Computed values

| crystal | space group | case | method | remark | result | experiment |
|---|---|---|---|---|---|---|
| alpha-SnS | - | - | DFT (r2SCAN) | - | lattice parameter a 11.39 Å; cell parameter along the b axis 3.957 Å; c-axis lattice parameter 4.548 Å; density ρ 4.885 g/cm^3; ⟨d_NN⟩ 2.634 Å; minimum first-shell distance around S 2.634 Å | a = 11.32, b = 4.05, c = 4.242 Å (diffraction, on the paper's own axes), density = 5.22 g/cm³ (orthorhombic, 298 K) |
| θ-Al₂O₃ | C2/m | +1% biaxial strain in the (001) plane | DFT (r2SCAN) | - | lattice parameter a 11.93 Å; cell parameter along the b axis 2.939 Å; c-axis lattice parameter 5.596 Å; density ρ 3.562 g/cm^3; ⟨d_NN⟩ 1.790 Å; minimum first-shell distance around Al 1.755 Å | Al2O3 (C2/m): a = 11.86, c = 5.63 Å (powder, X-ray diffraction, on the paper's own axes); unstrained Al2O3 (θ, C2/m): density = 3.56 g/cm³ (293 K) |
| Bi₄O₇ | P1̄ | +1.5% biaxial strain in the (100) plane | DFT (r2SCAN) | - | lattice parameter a 6.725 Å; cell parameter along the b axis 7.113 Å; c-axis lattice parameter 7.935 Å; density ρ 8.967 g/cm^3; ⟨d_NN⟩ 2.128 Å; minimum first-shell distance around Bi 2.058 Å | Bi4O7 (P-1): a = 6.725, b = 6.995, c = 7.796 Å (295 K, synchrotron and neutron powder diffraction, on the paper's own axes) |
| InRh₂Fe | P4/mmm | - | DFT (r2SCAN) | - | lattice parameter a 3.088 Å; c-axis lattice parameter 6.271 Å; density ρ 10.46 g/cm^3; ⟨d_NN⟩ 2.650 Å; minimum first-shell distance around In 2.772 Å; longest center-to-vertex distance in the In coordination polyhedron 3.136 Å | - |
| CaF₂ | Pnma | - | DFT (r2SCAN) | - | lattice parameter a 5.927 Å; cell parameter along the b axis 3.563 Å; c-axis lattice parameter 6.972 Å; density ρ 3.522 g/cm^3; ⟨d_NN⟩ 2.310 Å; mean nearest-neighbour (NN) distance of fluorine for a coordination number of 3 2.347 Å | a = 6.018, b = 3.614, c = 7.023 Å (single crystal, single-crystal X-ray diffraction, on the paper's own axes); CaF2 (CaF2 type, Fm-3m): density = 3.18 g/cm³ |
| beta-As2Te3 | R-3m | -1.6% biaxial strain in the (0001) plane | r2SCAN+D3(BJ) | - | lattice parameter a 3.980 Å; c-axis lattice parameter 30.24 Å; density ρ 6.396 g/cm^3; ⟨d_NN⟩ 2.837 Å; minimum first-shell distance around Te 2.807 Å; longest center-to-vertex distance in the Te coordination polyhedron 2.957 Å | unstrained As2Te3 (R-3m): a = 4.047, c = 29.492 Å (300 K, powder diffraction); unstrained As2Te3 (monoclinic, C2/m): density = 6.25 g/cm³ |
| Rb₂AsOF₅ | I4mm | - | DFT (r2SCAN) | - | lattice parameter a 5.905 Å; c-axis lattice parameter 8.992 Å; density ρ 3.781 g/cm^3; ⟨d_NN⟩ 2.037 Å; mean nearest-neighbour (NN) distance of rubidium for a coordination number of 12 3.054 Å | - |
| AgCu2Al | P-6m2 | - | DFT (r2SCAN) | - | lattice parameter a 2.753 Å; c-axis lattice parameter 8.459 Å; density ρ 7.833 g/cm^3; ⟨d_NN⟩ 2.595 Å | - |
| Ca2FeN2 | C2/m | - | DFT (PBEsol) | not the ground state | lattice parameter a 10.68 Å; cell parameter along the b axis 4.908 Å; c-axis lattice parameter 6.566 Å; density ρ 3.695 g/cm^3; ⟨d_NN⟩ 2.028 Å; conventional-cell β 121.1 ° | - |
| RuLiF₆ | P312 | +2% biaxial strain in the (11-20) plane | hybrid DFT (HSE06) | - | lattice parameter a 5.015 Å; c-axis lattice parameter 4.749 Å; density ρ 3.621 g/cm^3; ⟨d_NN⟩ 1.886 Å; minimum first-shell distance around Ru 1.855 Å; longest center-to-vertex distance in the Ru coordination polyhedron 1.860 Å | - |
| Mo₅Nb₂Ta | I4/mmm | - | DFT (r2SCAN) | - | lattice parameter a 4.527 Å; c-axis lattice parameter 12.81 Å; density ρ 10.71 g/cm^3; ⟨d_NN⟩ 2.766 Å | - |
| LaCu2Ge2 | I4/mmm | - | DFT (PBEsol) | - | lattice parameter a 4.176 Å; c-axis lattice parameter 10.08 Å; density ρ 7.770 g/cm^3; ⟨d_NN⟩ 2.592 Å | a = 4.265, c = 10.17 Å (CeAl2Ga2 type) |